DFT results

GeBi2Te4 (R-3m), -1% biaxial strain in the (0001) plane by rVV10 → V/N 33.6 Å3/atom; vs measured: unstrained GeBi2Te4 (R-3m): volume 29.61 Å³/atom (diffraction)
B<sub>2</sub>NP (P-6m2, hexagonal) by r2SCAN+rVV10 → V/N 12.4 Å3/atom
AgBiO<sub>2</sub> (R-3m, rhombohedral) by GGA-PBE → V/N 15.9 Å3/atom
GaAlNP (R3m, rhombohedral) by r²SCAN → V/N 15.1 Å3/atom